r2SCAN+rVV10 run on hexagonal Cs1 Ge9 Ni27 Te18 in P-6m2, No. 187 finished: volume = 22.8 Å3/atom
r2SCAN+rVV10 run on monoclinic Ba2 N6 O6 Sr2 W3 Zr1 in C2, No. 5 finished: volume = 13.4 Å3/atom
r2SCAN+rVV10 run on BiV3O9 in C2221 finished: volume = 14.9 Å3/atom
DFT (r2SCAN) run on GeRuO4 in Cmmm finished: volume = 10.0 Å3/atom
DFT (r2SCAN) run on Ta22TlGa5SnC16 in P3m1 finished: volume = 13.2 Å3/atom
DFT (r2SCAN) run on trigonal Be4 Mg1 N3 in P-31m, No. 162 finished: volume = 7.7 Å3/atom
DFT (r2SCAN) run on Cr3C2 in Pnma finished: volume = 8.9 Å3/atom; vs measured: volume = 9.02 Å³/atom (diffraction)
r2SCAN+rVV10 run on 2H-VS2 in P63/mmc finished: volume = 17.7 Å3/atom
DFT (r2SCAN) run on monoclinic C8 Sc4 Ta4 Zr3 in C2/m, No. 12 finished: volume = 15.1 Å3/atom
DFT (r2SCAN) run on orthorhombic B1 F7 Sn2 in Pnma, No. 62 finished: volume = 16.1 Å3/atom; vs measured: B1 F7 Sn2 (P21/c): volume = 16.80 Å³/atom (diffraction)
DFT (r2SCAN) run on trigonal Li15 Mg3 N7 in P3m1, No. 156 finished: volume = 9.1 Å3/atom
hybrid DFT (HSE06) run on tetragonal N2 Se1 Zr2 in I4/mmm, No. 139 finished: volume = 16.0 Å3/atom
r2SCAN+rVV10 run on Sr2In2S3 in I213 finished: volume = 26.7 Å3/atom
r2SCAN+rVV10 run on orthorhombic Al2 Si1 Te1 Zr2 in Cmcm, No. 63 finished: volume = 19.8 Å3/atom
r2SCAN+rVV10 run on hexagonal Cs1 O4 Rb1 Sc2 in P-6m2, No. 187 finished: volume = 15.2 Å3/atom
r2SCAN+rVV10 run on tetragonal Al1 Cd2 Cl4 Sb1 in I4_1/a, No. 88 finished: volume = 29.6 Å3/atom